Computed values

DFT-PBEsol predicts that Rb₂TeBr₄I₂ in C2/m has a volume of 37.3 Å^3/atom.
DFT-HSE06 gives Pb₃CGe₂ in I4̄m2 an elastic constant C33 of 77.92 GPa, an elastic constant C44 of 33.87 GPa, a polycrystalline Poisson's ratio ν (Hill average) of 0.284, an aggregate compressional wave velocity V_P of 3.333 km s⁻¹, a speed of sound (shear waves, polycrystal) of 1.831 km s⁻¹ and a Debye temperature (elastic) of 202.8 K.
HSE06+BSE predicts that Cs₃SeO₄H in P4̄3m has a binding energy of the first direct exciton of 0.721 eV and an index of refraction n at a wavelength of 589 nm accounting for electron-hole attraction of 1.757.
DFT-r2SCAN predicts that AgGaSTe in I212121 has a conduction-band effective mass of 0.13 m_0.
DFT-PBEsol gives Al₄ZnAs₄S in R3m (+1.6% equibiaxial strain in (0001)) (remark: doubtful) an average high-frequency dielectric constant of 8.983 and a polarization-averaged long-wavelength refractive index of 2.997.
DFT-HSE06 predicts that Ag2ZnSiTe4 in I-42m has a formation enthalpy of -0.26 eV atom⁻¹.
DFT-HSE06 gives Ga4GeAs2Se in I-42m a volume of 23.5 Å^3/atom.
WC predicts that Al₂Ag₂S₃Te in C2 has a calculated band gap E_g of 1.41 eV.
PET-MAD-S 1.6 (machine-learned potential) gives GaAlNP in P1 (uniaxial strain ∥ [100]: +1.5%) a volume of 15.3 Å^3/atom.
DFT-PBEsol predicts that Na₃CdH₅ (sodium cadmium hydride) in I4/mcm has a directionally averaged hole effective mass (harmonic mean) of 0.945 m_0, a Voigt–Reuss–Hill shear modulus of 14.52 GPa, an aggregate Young's modulus Y (VRH) of 35.99 GPa, an elastic constant C11 of 37.85 GPa and an elastic constant C12 of 10.88 GPa.
OFR2 predicts that η-Sn₄Au in Ccce has a calculated band gap E_g of 0.00 eV.
HISS predicts that Pb₂SeTe in P4/nmm has a calculated band gap E_g of 0.89 eV. Measurements on PbSe0.5Te0.5 (alloy, Fm-3m) find a band gap of 0.3 eV (300 K, optical gap).
DFT-r2SCAN gives Ta₂NbW₃C₃ (tantalum niobium tungsten carbide) in P3m1 a crystallographic density D_x of 14.65 g/cc, a nearest-neighbor distance averaged over all atoms of 2.144 Å, an a-axis length of 3.089 Å, a c of 14.30 Å and an average nearest-neighbor distance at the 3-coordinate W site of 2.128 Å.
PET-OMat-S (machine-learned potential) predicts that BeCdHg₃Te₅ (beryllium cadmium mercury telluride) in P1 has a Voigt–Reuss–Hill shear modulus of 16.41 GPa, an aggregate Young's modulus Y (VRH) of 42.85 GPa, a highest Γ-point phonon frequency of the simulation cell of 398.6 cm⁻¹, a ΔE_mix vs. I4̄ BeCd₄Te₅ and I4̄ BeHg₄Te₅ of 1.866 meV per atom, a polycrystalline Poisson's ratio ν (Hill average) of 0.306 and an aggregate compressional wave velocity V_P of 2.939 km s⁻¹.
GW (G0W0@HSE06) gives CdI2-type HfS₂ (uniaxial strain ∥ [11̄00]: +1%) a calculated band gap E_g of 2.17 eV. In experiments on unstrained HfS2 (1T octahedral layered, P-3m1), the band gap is 1.96 eV.
DFT-HSE06 gives NbV₂Au₉ intermetallic in P3̄m1 a density of states N(E) averaged over approximately E_F ± 0.4 eV of 0.415 states/eV per atom, a near-E_F spin polarization of 7.25 % and a largest atomic spin magnetic moment of 2.737 Bohr magnetons.
r2SCAN+D3(BJ) predicts that CuF₃ (copper fluoride) in C2/m (-1.6% equibiaxial strain in (001)) has a net spin moment of 0.50 μ_B/atom.
MACE-MPA-0 (machine-learned potential) gives Cd₂PtO₄ (cadmium platinum oxide) in Pbam a K_0 of 113 GPa.
DFT-r2SCAN predicts that IrCuGeS₄ in Imma has a calculated direct gap E_g,dir of 0.857 eV.
revTPSS gives Mg₂TeS in Cm a formation enthalpy of -1.15 eV atom⁻¹.
DFT-r2SCAN gives SnTaNbO6 in Cm a lowest optical phonon frequency at Γ (imaginary shown as negative) of -67.43 cm⁻¹, an average high-frequency dielectric constant of 4.789 and a polarization-averaged long-wavelength refractive index of 2.188.
DFT-r2SCAN predicts that Cr₂Co intermetallic in Fd3̄m (remark: doubtful: the average over energy may be far from the value at the Fermi level itself, and can even change the other way) has a density of states N(E) averaged over approximately E_F ± 0.2 eV of 0.932 states/eV per atom.
DFT-PBEsol gives Zn₄Cd₄S₇Se in P3m1 (remark: doubtful) an average high-frequency dielectric constant of 6.506 and a polarization-averaged long-wavelength refractive index of 2.551.
DFT-r2SCAN predicts that Mg₂LiNS in P4/mmm has a calculated direct gap E_g,dir of 2.921 eV.